DFT (PBEsol) predicts that Hf4C3N (space group Pm-3m) has a density of states within about 0.4 eV of the Fermi energy of 0.179 states/eV per atom.
hybrid DFT (HSE06) predicts that zinc-blende aluminum arsenide has a calculated energy band gap of 2.18 eV. Experiment gives AlAs (F-43m) a band gap of 2.16 eV (298 K).
DFT (PBEsol) predicts that a neutral silicon-site vacancy (V_{Si}) (site 5 of 5) in ordered Ge₀.₃₇₅Si₀.₆₂₅ (space group No. 25) (32-atom cell) has an avg. 1NN radial relaxation around the defect (+ outward, − inward) of -0.246 Å and a largest host-atom relaxation distance of 0.292 Å.
DFT (r2SCAN) gives an yttrium-on-zirconium substitution (Y_{Zr}) in zirconium dioxide (space group No. 137) (1 in 8) a calculated max. energy gap near EF of 4.541 eV and a calculated gap between the highest occupied and lowest unoccupied levels of 0.000 eV. Experiment gives undoped ZrO2 (tetragonal, P42/nmc) a band gap of 5.8 eV.
DFT (PBEsol) gives a neutral magnesium-on-lanthanum antisite defect (Mg_{La}) in GaLaMg (space group No. 157) (27-atom cell, from the pure elements) a formation energy of 1.08 eV.
HSE06@PBE predicts that the ordered In₀.₅Al₀.₅Sb (110) surface (space group No. 122) (9.0 Å film) has a calculated Eg (direct) of 1.713 eV.
DFT (PBEsol) predicts that Bi₂AgS₃Br (space group No. 11) has an average volume per atom of 23.3 Å3/atom.
DFT (PBEsol) gives TmRbS₂ (space group No. 166) an a-axis length of 4.002 Å and a c lattice constant of 22.51 Å. As measured, it has a = 4.02, c = 22.838 Å.
PBE+SOC predicts that the ordered Ta₀.₅Nb₀.₅C (112̄0) surface (space group No. 187) (7.4 Å film) has a work function of 4.08 eV.
revPBE predicts that a freestanding sheet of ordered TiMoTe₀.₅Se₃.₅ (remark: doubtful: it includes the strain energy of another functional's geometry) has a mixing energy relative to isostructural TiMoSe₄ and TiMoTe₄ sheets of 4.982 meV per atom.
MACE-MPA-0 (machine-learned potential) predicts that the ordered Mg₀.₅Zn₀.₅O (112̄0) surface (space group No. 156) (6.5 Å film) has a surface formation energy of 1.13 J m⁻².
AM05 gives the MoVN₂ (112̄0) surface (space group No. 194) (6.9 Å film) a calculated energy band gap of 0.00 eV.
DFT (PBEsol) gives wolframite-type manganese(II) tungstate a largest atomic spin magnetic moment of 4.308 μ_B. When it is measured, the ordered moment is 4.5 μB (wolframite, monoclinic P2/c, for Mn, 9 K, neutron diffraction).
WC predicts that the CuBi (112̄0) surface (space group No. 194) (11.1 Å film) has a work function of 4.25 eV.
DFT (r2SCAN) gives a sodium-on-hafnium substitution (Na_{Hf}) in ordered Hf₀.₂Ti₀.₈N (space group No. 166) (1 in 4) a substitutional energy of 1.51 eV.
DFT-LDA gives a (10-10) film of Fe2Ni (about 10 Å thick ({211} on the underlying cubic axes), with Al for the outermost Fe) a work function of 4.43 eV.